formula	symmetry	case	functional	remark	result	lab value
wurtzite AlAs	P63mc	-	SevenNet-0 (machine-learned potential)	-	volume per atom 23.6 A^3/atom	AlAs (F-43m): volume = 22.67 Å³/atom (diffraction)
Mn<sub>2</sub>SSe	P3m1, no. 156	-	PET-OMat-S (machine-learned potential)	not the ground state	bulk modulus B<sub>0</sub> 52 GPa	-
NbTaAl<sub>2</sub>Pb<sub>4</sub>O<sub>12</sub>	I4/mmm, no. 139	-	DFT (PBEsol)	doubtful: it includes the strain energy of another functional's geometry	formation energy from the elements -2.27 eV per atom	-
FeNi	R-3m	-	DFT (PBE)	-	N(E) within ~0.2 eV of E<sub>F</sub> 0.904 states/eV per atom; avg. Fermi velocity v<sub>F</sub> 3.470 10⁵ m/s; spin polarisation in the vicinity of the Fermi level -60.83 %; largest atomic spin magnetic moment 2.531 μB	FeNi (alloy, Fm-3m): ordered moment = 2.6 μB (for Fe, neutron diffuse scattering)
wurtzite InAs	P6<sub>3</sub>mc, no. 186	uniaxial strain ε = +2% along [1-100]	PBEsol+D3(BJ)	-	minimum optical phonon frequency ω<sub>min</sub> at the Γ point (imaginary modes negative) 35.44 cm⁻¹	-
Sb<sub>2</sub>Te<sub>3</sub>	R-3m, no. 166	+3% biaxial strain parallel to (0001), zero out-of-plane strain	r²SCAN+rVV10	without LO-TO splitting	highest phonon wavenumber at q = 0 (without LO–TO splitting) 162 cm⁻¹	unstrained Sb2Te3 (rhombohedral, R-3m): highest zone-centre phonon = 165 cm⁻¹ (Raman spectroscopy)
Nb<sub>2</sub>Ta<sub>2</sub>AsP<sub>3</sub>	C2, no. 5	-	PET-OMAD-S (machine-learned potential)	without LO-TO splitting	highest phonon wavenumber at q = 0 (without LO–TO splitting) 392 cm⁻¹	-
TiS<sub>2</sub>	-	nanosheet	DFT (PBE)	-	electron affinity 5.72 eV	-
Pb<sub>3</sub>Ga	P6<sub>3</sub>/mmc, no. 194	-	DFT (PBE)	-	N(E) within ~0.2 eV of E<sub>F</sub> 0.562 states/eV per atom	-
Zr<sub>2</sub>GeSiS<sub>2</sub>	P-4m2, no. 115	(001) biaxial strain, ε = -1.6%	DFT (PBEsol)	without LO-TO splitting	highest phonon wavenumber at q = 0 (without LO–TO splitting) 348 cm⁻¹	-
RuPtNi2Si4	Pm	-1.5% uniaxial strain along [100]	DFT (PBE)	-	cell parameter a 5.439 Å; cell length b 3.252 Å; c-axis lattice parameter 6.079 Å; crystallographic density D<sub>x</sub> 8.122 g/cm^3; mean NN distance 2.355 Å; minimum first-shell coordination distance d<sub>min</sub> of Pt 2.381 Å	-
InPS<sub>4</sub>	I-4, no. 82	+1.5% biaxial strain parallel to (100), zero out-of-plane strain	DFT (PBEsol)	-	E<sub>strain</sub> 1.690 meV atom⁻¹; direction-averaged in-plane stress σ<sub>ip</sub> (positive for tension) 0.726 GPa	-